Computed values

SrI2 (space group Fm-3m) was studied in r2SCAN+rVV10, where its net magnetic moment equals 0.00 μB/atom.

TlOCN (space group Ima2) was studied in r²SCAN, where its density-of-states mass of the electrons equals 0.98 mₑ, its electron mass in the lightest direction equals 0.47 mₑ, its electron mass in the heaviest direction equals 0.71 mₑ, its electrons' distance to the next band at their edge equals 0.63 eV, its density-of-states mass of the holes equals 0.81 mₑ and its hole mass in the lightest direction equals 0.62 mₑ.

Within r2SCAN+rVV10, PdZrSe2S2 (space group R-3m) (spin polarization neglected) is found to have a volume of 22.6 Å³/atom.

K3TmV2O8 (space group P-3m1) was studied in r²SCAN, where its volume equals 16.0 Å³/atom. As measured, it has a volume of 16.29 Å³/atom (293 K, diffraction).